Simulation summary

We ran RPBE on a (1 1 0)-oriented Ga₂PAs surface (Pmc2₁, No. 26) (6.9 Å thick film) and found that its ionization energy is 5.0 eV.
We ran PBE on the (11-20) surface of MgZnO2 (P3m1) (9.8 Å film) and found that its ionization energy is 5.5 eV.
We ran HSE06+D3(BJ) on Se substituting for As in a sheet of As (under +2% of biaxial strain in its plane, 1 in 32) and found that its ionization energy is 4.0 eV.
We ran HSE06 on a 2D form of Mo₄Se₃STe₄ (remark: doubtful) and found that its ionization energy is 5.1 eV.
We ran PBE+rVV10L on a 2D form of SnPtSe₄ (C2/m, No. 12) (1 ML) and found that its ionization energy is 5.5 eV.
We ran PBE on a (0001)-oriented A-type scandium(III) oxide surface (11.1 Å thick film) and found that its ionization energy is 7.0 eV.
We ran PBE on a (0 0 1)-oriented scrutinyite-type stannic oxide surface (13.1 Å thick film) and found that its ionization energy is 7.1 eV. In the lab, SnO2 (rutile, P42/mnm) shows an ionisation energy of 8.5 eV.
When a (112̄0)-oriented NbGaC₂ surface (P3̄m1, No. 164) (3.5 Å thick film) is calculated with PBEsol, the ionization energy is 4.6 eV.
We ran PBEsol on a (112̄0)-oriented Al₂NP surface (P3m1, No. 156) (5.2 Å thick film) and found that its ionization energy is 5.4 eV.
When a (1 0 0)-oriented Mg₆SiGe₂ surface (Immm, No. 71) (4.5 Å thick film) is calculated with HSE06, the ionization energy is 3.9 eV.
We ran WC on a (112̄0)-oriented Pb₂STe surface (R3̄m, No. 166) (8.7 Å thick film) and found that its ionization energy is 4.6 eV.
When a 2D form of BiSbSTe₂ (R3m, No. 160) (3-layer) is calculated with PBE+D3(BJ) (remark: doubtful), the ionization energy is 5.9 eV.
When a (1 0 0)-oriented Ga₃AsSb₂ surface (I4̄m2, No. 119) (8.4 Å thick film) is calculated with PBE+D4, the ionization energy is 4.5 eV.
We ran PBE+D3 on a thin film exposing the (001) face of potassium iodide (roughly 10 angstroms thick) and found that its ionization energy is 5.8 eV.
When the (11-20) surface of w-BN (P63mc) (7.6 Å film) is calculated with PBE, the ionization energy is 6.6 eV.
When a thin film exposing the (010) face of lanthanum orthoborate (roughly 8 angstroms thick) is calculated with WC, the ionization energy is 6.2 eV.